GFN1-xTB (tight binding) gives white tin (Sn) a mean atomic volume of 22.2 Å³ per atom. Experimentally, it has a volume of 27.06 Å³/atom (298 K, diffraction). PBE gives GeSi11 in Cm (+2.4% biaxial strain in the (001) plane) (remark: doubtful: the gap is so narrow that the bands may be inverted) a harmonic average of the effective mass of holes over crystal directions of 0.194 m_e. PBE gives SrCdPF in #129 a mean atomic volume of 20.7 Å³ per atom. MACE-MPA-0 (machine-learned potential) gives Sr2CaTi2O7 in #107 (+0.75% uniaxial deformation along [001]) a mean atomic volume of 13.0 Å³ per atom.